When Sc_Nb in niobium(II) sulfide [P3̄m1] (1 in every 18 substituted) is calculated with GGA-PBEsol, the a is 3.257 Å, the cell length c is 6.612 Å, the average distance from the dopant site to its 6 nearest neighbors is 2.509 Å and the per-atom volume change ΔV/V_0 is 0.560 %.
When HgMg₂Te₆Zn₃ [P3m1] is calculated with GGA-PBEsol, the a is 4.422 Å and the cell length c is 21.79 Å.
We ran r²SCAN on Cd_Ga in GaMg₄Rh [I4/mcm] (1 in every 4 substituted) and found that its a is 6.521 Å, its cell length c is 10.97 Å, its average distance from the dopant site to its 10 nearest neighbors is 2.863 Å and its per-atom volume change ΔV/V_0 is 1.679 %.
We ran HSE on S substituting for F in Rb2OsF2Br4 [C2/m] (1 in 8) and found that its a is 12.10 Å, its unit-cell parameter b is 7.674 Å, its cell length c is 7.550 Å, its average nearest-neighbor distance at the doped site is 2.088 Å and its per-atom volume change ΔV/V_0 is 0.471 %.
We ran r²SCAN on Ni_Ir in Ir₂NbTiY [I4̄m2] (1 in every 10 substituted) and found that its a is 4.340 Å, its cell length c is 10.41 Å, its average distance from the dopant site to its 5 nearest neighbors is 2.490 Å and its per-atom volume change ΔV/V_0 is -1.114 %.
When Au substituting for Cu (next to 2 Cu and 10 Pd) in Pd5Cu3 [Cmmm] (1 in 12) is calculated with r²SCAN, the a is 7.496 Å, the unit-cell parameter b is 7.740 Å, the cell length c is 3.839 Å, the average distance from the dopant site to its 12 nearest neighbors is 2.749 Å and the per-atom volume change ΔV/V_0 is 1.401 %.
When Cd substituting for Li in Li2MnBr4 [Cmmm] (1 in 8) is calculated with r²SCAN, the a is 7.976 Å, the unit-cell parameter b is 11.20 Å, the cell length c is 3.909 Å, the average distance from the dopant site to its 6 nearest neighbors is 2.975 Å and the per-atom volume change ΔV/V_0 is 4.763 %.
We ran r²SCAN on As_P (8-fold site) in P₂Sc₃ [Pnma] (12.5% As substitution) and found that its a is 6.969 Å, its unit-cell parameter b is 3.791 Å, its cell length c is 14.45 Å, its average distance from the dopant site to its 8 nearest neighbors is 2.808 Å and its per-atom volume change ΔV/V_0 is 0.984 %.
When Al₄CuRu₃ [Pmmm] is calculated with r²SCAN, the a is 3.058 Å, the unit-cell parameter b is 4.130 Å and the cell length c is 8.334 Å.
We ran r²SCAN on Ge₂TaTi₂ [P4/mbm] and found that its a is 6.799 Å and its cell length c is 3.464 Å.
We ran r2SCAN+D3(BJ) on Ta_W (site 3 of 4) in ordered WS₀.₇₅Se₁.₂₅ [Pm] (12.5% Ta substitution) and found that its a is 5.671 Å, its unit-cell parameter b is 3.275 Å, its cell length c is 12.70 Å, its average distance from the dopant site to its 6 nearest neighbors is 2.499 Å and its per-atom volume change ΔV/V_0 is 0.540 %.
When BeGaAlSe4 [I-4] is calculated with HSE, the a is 5.431 Å and the cell length c is 10.68 Å.
We ran r²SCAN on P_Ga in GaInO₃ II (16.7% P substitution) and found that its a is 3.363 Å, its cell length c is 11.99 Å, its average distance from the dopant site to its 5 nearest neighbors is 1.678 Å and its per-atom volume change ΔV/V_0 is 1.384 %.
Experiment gives YbNi4Cd (F-43m) a = 6.983 Å. We ran GGA-PBEsol on YbNi4Cd [F-43m] and found that its a is 6.892 Å.
We ran HSE on Re_Sr in cubic strontium titanium trioxide (1 in every 8 substituted) (remark: doubtful: the cell's symmetry or starting geometry may have kept it from a lower structure) and found that its a is 3.889 Å, its average distance from the dopant site to its 12 nearest neighbors is 2.747 Å and its per-atom volume change ΔV/V_0 is -0.427 %.
When K_W in hexagonal tungsten silicide (1 in every 9 substituted) is calculated with r²SCAN, the a is 4.681 Å, the cell length c is 6.616 Å, the average distance from the dopant site to its 10 nearest neighbors is 2.738 Å and the per-atom volume change ΔV/V_0 is 4.407 %.
When Cr_Ta in cubic potassium metatantalate (12.5% Cr substitution) is calculated with r²SCAN, the a is 3.985 Å, the average distance from the dopant site to its 6 nearest neighbors is 1.935 Å and the per-atom volume change ΔV/V_0 is -0.826 %.
When Ca2Ag5Zn2 [P4/mmm] is calculated with r²SCAN, the a is 4.329 Å and the cell length c is 9.679 Å.
We ran r²SCAN on Li_Pt in AlPt₃ [Pm3̄m] (1 in every 24 substituted) and found that its a is 3.881 Å, its average distance from the dopant site to its 12 nearest neighbors is 2.706 Å and its per-atom volume change ΔV/V_0 is -0.628 %.
We ran r²SCAN on S₂SeSn₆Te₃ [C2/m] and found that its a is 7.509 Å, its unit-cell parameter b is 13.02 Å, its cell length c is 7.461 Å, its calculated density is 5.988 g cm⁻³, its mean nearest-neighbour distance is 2.995 Å and its angle β between the conventional lattice vectors a and c is 109.7 °.
We ran r²SCAN on Au_Ag (site 2 of 4) in silver vanadium trioxide [P1] (1 in every 8 substituted) and found that its a is 3.557 Å, its unit-cell parameter b is 8.010 Å, its cell length c is 9.568 Å, its average distance from the dopant site to its 5 nearest neighbors is 2.505 Å and its per-atom volume change ΔV/V_0 is 1.877 %.
We ran r²SCAN on As substituting for Te (next to 2 Pb and 4 Sn) in PbSn3Te4 [Cmmm] (1 in 16) and found that its a is 8.929 Å, its unit-cell parameter b is 12.77 Å, its cell length c is 4.533 Å, its average distance from the dopant site to its 6 nearest neighbors is 2.975 Å and its per-atom volume change ΔV/V_0 is -2.033 %.
When Al₂Ga₃InP₆ [C2] is calculated with HSE, the a is 12.39 Å, the unit-cell parameter b is 5.538 Å, the cell length c is 7.837 Å, the calculated density is 3.672 g cm⁻³, the mean nearest-neighbour distance is 2.380 Å and the angle β between the conventional lattice vectors a and c is 108.5 °.
When BaO₈S₂V [R3̄] is calculated with HSE, the a is 4.937 Å and the cell length c is 22.48 Å.